[r2SCAN] PtIn (P4/mmm): E_f = -0.46 eV atom⁻¹
[r2SCAN] GaTa2Hf2C3 (P63/mmc, hexagonal): magnetization M = 0.00 μB/atom
[r2SCAN] strontium tetraborate (C2, monoclinic), point defect H_i: interstitial hydrogen binding energy = -3.35 eV, lattice volume expansion due to a single hydrogen interstitial = 5.4 Å³, M_tot(host cell + one H atom) − M_tot(host cell) = 1 Bohr magnetons
[derived from HSE06, and from the study of a defect (r2SCAN, against HSE06's band edges)] sodium metasilicate (Cmc21, orthorhombic), point defect H_i: energy of formation of singly positively charged hydrogen with the Fermi energy at the hydrogen donor level = 2.68 eV
[r2SCAN] Hf10SnO21 (P-1): density = 9.72 g/cm^3, ΔE vs. competing phases = 33 meV atom⁻¹, cohesive energy per atom = 7.57 eV atom⁻¹
[PBE0] Li2BeO2 (I-42d), neutral O vacancy: net magnetic moment of the vacancy supercell relative to the pristine supercell = 0.00 Bohr magnetons
[r2SCAN+rVV10] W16VTa15O87Se (R3m, rhombohedral): cell volume per atom = 15.4 Å3/atom
[r2SCAN+U ΔSCF, scaled to measurement] N-wollastonite (YSiO2N) (C2/c, monoclinic): est. first 4f-to-5d transition energy of Ce(III) in absorption = 3.38 eV
[r2SCAN] VCuLi2S4(101) (I-42m, tetragonal) (remark: may be polar): surface formation energy = 0.33 J/m2
[r2SCANh] PaAg2CsTe2S2 (C2/m, monoclinic): E_f = -1.11 eV atom⁻¹
[HSE06] rock-salt ytterbium monoxide: calculated band gap E_g = 0.63 eV [measured: YbO (Fm-3m): band gap = 0.25 eV (film, optical absorption)]
[r2SCAN] Zr2RbS4(12-2) (P21/m, monoclinic): work function = 3.51 eV
[r2SCAN+rVV10] GeNb4Se8 (R3m, rhombohedral): density = 6.19 g/cm^3, ΔE vs. competing phases = 18 meV atom⁻¹, cohesive energy per atom = 4.97 eV atom⁻¹, density of states at the Fermi energy = 0.32 per eV per atom
[r2SCAN] cubic perovskite BaNbO3 (Pm-3m): compression modulus = 185 GPa
[PBE0] NaBa31O31Br (I4mm): cell volume per atom = 21.4 Å3/atom
[HSE06] InBi3Te6 (R3m, rhombohedral): calculated E_g^dir = 0.96 eV
[r2SCAN+rVV10] FeBa2S4 (P21/m, monoclinic): highest magnetic moment on any atom = 3.11 Bohr magnetons, magnetization = 0.00 T, unsigned degree of spin polarisation at E_F = 0.00 %, energy change from FM to the most stable non-FM ordering = -18 meV per magnetic atom
[r2SCAN+rVV10] TiNiTe3 (P63mc, hexagonal): calculated band gap E_g = 0.00 eV
[HSE06 with spin-orbit coupling where it matters, at 300 K] half-Heusler HfIrSb (F-43m): valence-band DOS effective mass m_d* from HSE06 = 0.94 m0
[r2SCAN] ordered ZnTe0.125Se0.875 (F-43m, cubic): cell volume per atom = 23.4 Å3/atom
[a learned potential, on slabs that it relaxed and DFT didn't] CdHgPt4B2 (I-42m, tetragonal), face: (0 0 1): Wulff-averaged surface energy from slabs optimized by a machine learning interatomic potential without DFT relaxation = 1.25 J/m2, area fraction of the dominant facet family in the Wulff shape (MLIP-relaxed slabs, no DFT relaxation) = 69 %, equilibrium morphology flatness from MLFF-optimised slabs without DFT re-optimisation = 1.69, equilibrium morphology elongation (slabs optimised with an ML potential, not with DFT) = 1, sphericity of the equilibrium crystal shape from slabs relaxed with a machine-learning potential rather than DFT = 0.87, relative area of the {001} form in the equilibrium morphology (slabs optimised with a machine-learning force field, not by DFT) = 19 %
[PBEsol] SrBa4Ge3 (I4/mcm, tetragonal): E_f = -0.56 eV atom⁻¹
[r2SCAN] ZrTaRu2 (P4/mmm): calculated band gap E_g = 0.00 eV
[HSE06] HgTiO3 (R3c): calculated band gap E_g = 2.79 eV
[HSEsol] SnZn16Cd8Mg7Te32 (P-42m, tetragonal): cell volume per atom = 30.9 Å3/atom
[r2SCAN+rVV10] AlGa2N3(310) (Cmc21, orthorhombic): surface formation energy = 2.26 J/m2
[r2SCAN] AuCu6O8(011) (Immm, orthorhombic): surface formation energy = 0.89 J/m2
[r2SCAN+rVV10] Bi2InHgCs2 (Ibam, orthorhombic): density = 6.86 g/cm^3, ΔE vs. competing phases = 1 meV atom⁻¹, cohesive energy per atom = 2.11 eV atom⁻¹, density of states at the Fermi energy = 0.10 per eV per atom
[r2SCAN] Ga3Rh4Nb (P21/m, monoclinic): compression modulus = 216 GPa
[PBEsol] GeTa2O6 (C2/c, monoclinic): cell volume per atom = 12.7 Å3/atom
[r2SCAN] Sr4NiOsO8 (Cmmm): E_f = -2.35 eV atom⁻¹
[r2SCAN] Hf3As2 (Pnma, orthorhombic): cell volume per atom = 19.4 Å3/atom